compound & space group & case & observed & functional & remark & result \\
\hline
SiO2 & P21 & at 8 GPa & SiO2 (P3221) at ambient pressure: volume 12.58 Å³/atom (298 K, diffraction) & non-SCC DFTB (tight binding) & - & cell volume per atom 11 Å³/atom \\
SrBiAsO$_6$ & P312 & +2.4% (0001) biaxial strain & - & r2SCAN & without LO-TO splitting & maximum zone-center phonon frequency (no LO-TO splitting) 648 cm-1 \\
LuTi$_2$Ga$_4$ & I4/mmm & +3.6% strain along the [001] axis, no transverse cell relaxation & - & HSE12+SOC & - & theoretical energy band gap 0.0 eV \\
Y2SnSe4 & C2/m & - & - & PBEsol & doubtful & static ε$_r$ 31 \\
VCrNi$_8$ & P4/m & - & - & PBEsol & - & wavenumber of the lowest-lying optical phonon at the Brillouin zone centre (negative if imaginary) 165.2 cm-1 \\
CaAlLaGa & F$\bar{4}$3m & - & - & PET-OMat-S (machine-learned potential) & - & K$_0$ 42 GPa \\
MoTaC$_2$ & P3m1 & - & - & r2SCAN+SOC & - & enthalpy of formation -0.1 eV per atom \\
MnAu$_2$ & I4/mmm & - & - & LDA & - & cell volume per atom 15 Å³/atom \\
RbCsAg3AuAs2 & Cm & - & - & PBEsol & - & enthalpy of formation -0.1 eV per atom \\
ZrTe$_2$Se & P2$_1$/m & - & - & r2SCAN+D3(BJ)-ATM & - & average DOS within approximately ±0.4 eV of the Fermi level 0.194 states/eV per atom \\
ordered Hf$_{0.5}$Zr$_{0.5}$O$_2$ & P$\bar{4}$2$_1$m & in the HfTiO$_4$ lattice & - & BLYP & - & theoretical smallest direct gap 3.780 eV \\
Zn2AsI & I-42d & - & - & r2SCAN & - & ρ 5.057 g/cm³; mean nearest-neighbor separation 2.504 Å; unit-cell edge length a 6.039 Å; unit-cell edge length c 11.98 Å; average distance d$_{avg}$ from I to the 4 nearest atoms 2.895 Å \\
CaSnPbTe$_3$ & Imm2 & - & - & r2SCANh & - & theoretical energy band gap 1.5 eV \\
ordered CsK$_{0.5}$Rb$_{0.5}$S & P$\bar{4}$m2 & - & - & PBEsol & - & Θ$_D$ (elastic) 135.3 K \\
ordered In$_{0.25}$Al$_{0.75}$P$_{0.75}$Sb$_{0.25}$ & Pmm2 & -1.5% (001) biaxial strain & - & LDA & - & wavenumber of the lowest-lying optical phonon at the Brillouin zone centre (negative if imaginary) 60.05 cm-1 \\
Cs$_2$BaCa$_2$Se$_4$ & C2/m & - & - & AM05 & - & conduction-band effective mass 0.30 m0 \\
Al6P2AsSb3 & P3m1 & -3% biaxial strain in the (11-20) plane & - & HISS & - & theoretical energy band gap 0.7 eV \\
ordered Hf$_{0.5}$Zr$_{0.5}$S$_2$ & C2/m & -1.5% uniaxial deformation along [010] & - & HSE06+D3(BJ) & - & theoretical energy band gap 1.6 eV \\
In3Ga2AsSb4 & R3m & - & - & OFR2 & doubtful: it includes the strain energy of another functional's geometry & enthalpy of formation -0.2 eV per atom \\
NaGeO$_6$I & P312 & -3% (0001) biaxial strain & - & HSE06 & - & theoretical smallest direct gap 5.441 eV; strain energy E$_s$ 25.56 meV atom⁻¹; mean in-plane normal stress in the tension-positive convention -11.15 GPa \\
Nb$_5$Ag & P4/mmm & - & - & PET-OMat-S (machine-learned potential) & - & K$_0$ 151 GPa \\
ordered In$_{0.5}$Ga$_{0.125}$Al$_{0.375}$As & P$\bar{4}$m2 & - & - & r2SCAN & - & theoretical energy band gap 0.9 eV \\
V$_2$MoRuN$_2$ & C2 & - & - & HSE06 & - & theoretical energy band gap 0.0 eV \\
Na$_2$HgSnSe$_4$ & I$\bar{4}$ & - & - & PBEsol & - & directionally averaged hole effective mass (harmonic mean) 0.447 m0; Voigt–Reuss–Hill shear modulus 5.90 GPa; modulus of elasticity (Hill average) 16.37 GPa; C$_{11}$ 41.48 GPa; C$_{12}$ 24.77 GPa; C$_{13}$ 23.89 GPa \\